[r2SCAN+rVV10] Al₂WO₆ in P4₂/mnm: compression modulus = 246 GPa
[r²SCAN] hcp Y, (0001) face: WF = 3.30 eV; vs lab value: Y (P63/mmc): work function 3.1 eV (photoelectric measurement)
[r²SCAN] NiAl₂O₄ spinel: maximum on-site magnetic moment = 1.61 μ_B, Js = 0.00 T, energetic preference for ferromagnetism over the lowest-lying alternative ordering = -9 meV per magnetic atom
[r2SCAN+rVV10] HfGe₂O₆ in C2/c: Wulff shape elongation = 1.09, flatness of the crystal's equilibrium form = 1.11, percentage of total facet area from the dominant form in the equilibrium morphology = 43 %, area-averaged γ of the equilibrium crystal shape (ECS) = 1.04 J/m^2, 5 nm particle formation energy = -2.343 eV/atom, degree of sphericity of the equilibrium crystal habit = 0.885
[G0W0 from r2SCAN] Ba₂AuInO₄ in P4/mmm: computed G₀W₀ quasiparticle band gap = 3.23 eV
[r²SCAN] La₃Ge₅ in Fdd2: ρ_calc = 6.45 g/cm^3, E_hull (compound itself excluded from the hull) = -18 meV per atom, cohesive energy Ec = 4.75 eV/atom, electronic DOS g(EF) = 0.50 per eV per atom
[r2SCANh] MgHg₁₂Cd₁₁O₂₄ in C2/m: computed energy band gap = 1.88 eV
[rev-vdW-DF2] ScGa7Se20 in Cm: mean atomic volume = 25.2 Å3/atom
[r²SCAN] Sc₃CuN in Imma (remark: another defect is cheaper): lowest formation energy of an AB + BA antisite defect pair = 4.95 eV
[r²SCAN] CuCd₂GaTe₄ in I4̄: ε∞ (r2SCAN) = 9.39
[r²SCAN] ZrFe3Si2 in C2/m, (001) surface: E_surf = 2.40 J/m^2
[HSE06+D3] BiGaS3 in Ama2, neutral S vacancy: total magnetic moment difference (cell with one vacancy minus perfect cell) = 0.00 μ_B
[r²SCAN] GdH2 in Fm-3m, interstitial Cl: binding energy of a single interstitial Cl atom = 0.97 eV, ΔV on adding one Cl atom = 17.3 Å³, Cl-induced change in net cell magnetic moment (one atom added) = 0.00 μ_B
[r2SCAN+U] Cu₄Al₇SiO₁₆ in P2/m: ρ_calc = 4.60 g/cm^3, E_hull (compound itself excluded from the hull) = 77 meV per atom, electronic DOS g(EF) = 0.25 per eV per atom
[r2SCAN+rVV10] SnV₂O₇ in Pa3̄, (201) face (remark: a learned potential puts a cut that couldn't be used 0.80 J/m² lower): semi-local DFT electron affinity (EA) = 5.40 eV, depth of the valence band maximum below the vacuum level in semilocal DFT = 8.57 eV
[r²SCAN] Y₂SiTe in R3̄m: shear modulus G = 42 GPa, Young modulus = 102 GPa